Computed values

With r2SCAN+U+rVV10, we obtain for TiCO<sub>3</sub> (P-1) a mean atomic volume of 11.4 Å³ per atom. Calculations on LaTiAs<sub>2</sub> (P-3m1) with r2SCAN+rVV10 yield a mean atomic volume of 23.3 Å³ per atom. With r2SCAN+U, we obtain for Mn2IrO6 (P21/c) a mean atomic volume of 9.9 Å³ per atom. Calculations on Cu<sub>2</sub>SnO<sub>5</sub> (C2/c) with r2SCAN+rVV10 yield a mean atomic volume of 10.3 Å³ per atom. Calculations on Nb<sub>2</sub>RuRh<sub>4</sub>Pt (I4/mmm) with r2SCAN yield a mean atomic volume of 14.6 Å³ per atom. With r2SCAN+rVV10, we obtain for Mn2SBr2 (Cmcm) a mean atomic volume of 25.9 Å³ per atom. Calculations on Cu2Mg2O3 (Pm) with r2SCAN yield a mean atomic volume of 10.1 Å³ per atom. With r2SCAN, we obtain for SrRh2Se4 (P2/c) a mean atomic volume of 22.8 Å³ per atom. With r2SCAN+U+rVV10, we obtain for CuMnVO<sub>4</sub> (Pnma) a mean atomic volume of 11.9 Å³ per atom. Measurements on CuMnVO4 (Cmcm) find a volume of 11.67 Å³/atom (293 K, diffraction). Calculations on Sr<sub>2</sub>Cu<sub>2</sub>IrO<sub>5</sub> (Cmmm) with r2SCAN yield a mean atomic volume of 13.6 Å³ per atom. With r2SCAN+U, we obtain for Na4Cu2Co2O5 (P42/mnm) a mean atomic volume of 13.4 Å³ per atom. Calculations on LaNiAl3 (I4mm) with r2SCAN yield a mean atomic volume of 19.2 Å³ per atom. With r2SCAN+U, we obtain for SrMnSiO5 (Cmce) a mean atomic volume of 11.0 Å³ per atom. Calculations on Cu<sub>5</sub>O<sub>4</sub>F (P1) with HSE06 yield a mean atomic volume of 11.2 Å³ per atom. With r2SCAN, we obtain for MgZrCu<sub>4</sub> (F-43m) a mean atomic volume of 14.3 Å³ per atom. With r2SCAN+rVV10, we obtain for ZnGaSi<sub>2</sub>P<sub>4</sub> (C2) a mean atomic volume of 19.2 Å³ per atom. Calculations on TiTa<sub>3</sub>N<sub>6</sub> (P-6m2) with r2SCAN yield a mean atomic volume of 13.9 Å³ per atom. Calculations on Ca<sub>12</sub>La<sub>3</sub>SmO<sub>14</sub> (P4mm) with r2SCAN yield a mean atomic volume of 15.7 Å³ per atom. With r2SCAN, we obtain for NaWSi<sub>2</sub> (Cmcm) a mean atomic volume of 19.8 Å³ per atom. With r2SCAN+rVV10, we obtain for GeSi<sub>2</sub>P<sub>4</sub> (C2/m) a mean atomic volume of 21.9 Å³ per atom. Calculations on ScB<sub>3</sub>S<sub>6</sub> (P2<sub>1</sub>/c) with r2SCAN+rVV10 yield a mean atomic volume of 17.2 Å³ per atom. With r2SCAN, we obtain for Zr<sub>3</sub>Ni<sub>4</sub>Bi<sub>4</sub> (I-42m) a mean atomic volume of 21.4 Å³ per atom. Calculations on Nb2N3 (Immm) with r2SCAN yield a mean atomic volume of 12.1 Å³ per atom. With r2SCAN, we obtain for BaIrAl (P4/nmm) a mean atomic volume of 28.3 Å³ per atom. With r2SCAN, we obtain for δ-yttrium(II) hydride (Fm-3m) a mean atomic volume of 11.7 Å³ per atom. As measured, it has a volume of 11.71 Å³/atom (diffraction). Calculations on MgVO<sub>2</sub> (R-3m) with r2SCAN yield a mean atomic volume of 9.5 Å³ per atom. With r2SCAN, we obtain for Sc<sub>2</sub>Ag<sub>3</sub>Ge<sub>3</sub> (Amm2) a mean atomic volume of 18.2 Å³ per atom. Calculations on Ag<sub>2</sub>SiO<sub>3</sub>(O<sub>2</sub>) (I4<sub>1</sub>/a) with r2SCAN yield a mean atomic volume of 13.1 Å³ per atom. With r2SCAN, we obtain for VCrGe<sub>2</sub> (Fm-3m) (spin-restricted) a mean atomic volume of 13.4 Å³ per atom. Calculations on Mo<sub>3</sub>O<sub>5</sub> (P2<sub>1</sub>/c) with r2SCAN+U yield a mean atomic volume of 11.8 Å³ per atom. With r2SCAN, we obtain for GeSi2O6 (P42/mnm) a mean atomic volume of 8.3 Å³ per atom. Calculations on Zr<sub>2</sub>VSi (P4/n) with r2SCAN yield a mean atomic volume of 18.1 Å³ per atom.